| crystal | space group | system | theory | remark | result | observed |
|---|---|---|---|---|---|---|
| SrMgO2 | I4_1/amd | - | r²SCAN | - | ΔEf -2.7 eV/atom | - |
| TiTa3Zr2N6 | R32 | - | HSE | - | ΔEf -1.5 eV/atom | - |
| YAlSn | P-6m2 | in the unit cell of LaAlSn | SCAN | - | N(E) within ~0.2 eV of EF 0.365 states/eV per atom; mean Fermi speed 4.506 10⁵ m/s | - |
| Ta2Ag | P4/nmm | - | EAM (force field) | doubtful: it relaxed to a cell whose proportions differ from the given one's by over 8% | elastic constant C44 75.41 GPa; polycrystalline Poisson's ratio ν (Hill average) 0.346; polycrystalline longitudinal elastic wave velocity vl 3.877 km s⁻¹; vt (polycrystal) 1.883 km s⁻¹; ΘD (elastic) 239.3 K | - |
| Ir3Al5 | P2/m | - | HSE | - | calculated energy band gap 0.0 eV | - |
| Ga4Sb3P | P-43m | [111] axis strained by -4.5%, remaining dimensions unchanged | CHGNet 0.3.0 (machine-learned potential) | - | lowest optical-branch frequency at the BZ center (negative for an imaginary mode) 31.58 cm⁻¹ | - |
| CsIF6 | R-3m | - | SevenNet-0 (machine-learned potential) | - | ΔEf -1.9 eV/atom | - |
| SbAsO4 | I41/a | - | LDA | doubtful: the cell is unstable against strain in DFT | elastic constant C44 38.11 GPa; polycrystalline Poisson's ratio ν (Hill average) 0.383; polycrystalline longitudinal elastic wave velocity vl 5.704 km s⁻¹; vt (polycrystal) 2.488 km s⁻¹; ΘD (elastic) 365.8 K | - |
| RbClF2 | R-3m | - | r²SCAN+D4 | doubtful | hole conductivity effective mass (directional harmonic mean) 3.797 m_0 | - |
| Rh2Cu3Al3 | P-62m | - | optB88-vdW | - | cell volume per atom 14 Å^3/atom | - |
| r-BN | R3m | under biaxial strain of +0.75% in the (0001) plane | LDA | - | calculated smallest valence-to-conduction band gap at the same k-point 4.529 eV | BN (hexagonal (layered), P63/mmc): smallest direct gap = 6.42 eV (film, 300 K, photocurrent excitation spectroscopy) |
| TaTiW2 | Fm-3m | - | PET-OMAD-S (machine-learned potential) | without LO-TO splitting | top zone-centre optical mode 258 cm⁻¹ | - |
| Co2SnPb3 | Fmm2 | - | HSE | - | N(E) within ~0.4 eV of EF 0.441 states/eV per atom; Γ-point frequency of the computational cell's topmost phonon branch 167.0 cm⁻¹ | - |
| HfZrS2Se2 | Cm | +1% uniaxial strain along [010] | rev-vdW-DF2 | - | strain energy per atom 0.812 meV/atom; uniaxial tensile stress (negative in compression) 1.163 GPa | - |
| TiHfWC3 | Imm2 | - | mBEEF | - | N(E) within ~0.2 eV of EF 0.283 states/eV per atom | - |
| AuIn4AlSe8 | P-42m | - | PET-OMAD-S (machine-learned potential) | - | cell volume per atom 27 Å^3/atom | - |
| CaScS2 | P4/mmm | - | PET-MAD-S 1.6 (machine-learned potential) | - | lowest optical-branch frequency at the BZ center (negative for an imaginary mode) 119.8 cm⁻¹ | - |
| AgAl3 | Cmcm | - | r²SCAN | - | ΘD (elastic) 315.6 K | - |
| CsZnSb | P63/mmc | - | GGA-PBEsol | - | cell volume per atom 35 Å^3/atom | - |
| V2TaWGe8 | P-1 | - | optB88-vdW | - | N(E) within ~0.4 eV of EF 0.416 states/eV per atom; E_mix (ref. VTaGe4 and VWGe4, both C2/m) -1.252 meV/atom | - |
| PdO2 | P6_3mc | under biaxial strain of +1.5% in the (0001) plane | rev-vdW-DF2 | - | strain energy per atom 5.260 meV/atom; ⟨σ∥⟩ (tension positive) 4.965 GPa | - |
| HfZrMn4 | F-43m | [110] axis strained by +1%, remaining dimensions unchanged | GGA-PBEsol | - | average distance from each atom to its closest neighbor 2.581 Å; shortest Zr–neighbor distance in the first coordination shell 2.860 Å; maximum distance from Zr to its first-shell neighbors 3.006 Å | - |
| NaBeP | P-6m2 | - | HSE | - | calculated smallest valence-to-conduction band gap at the same k-point 2.271 eV | - |
| Cd5MgSTe5 | P3m1 | - | PET-OMat-S (machine-learned potential) | - | bulk modulus B0 36 GPa | - |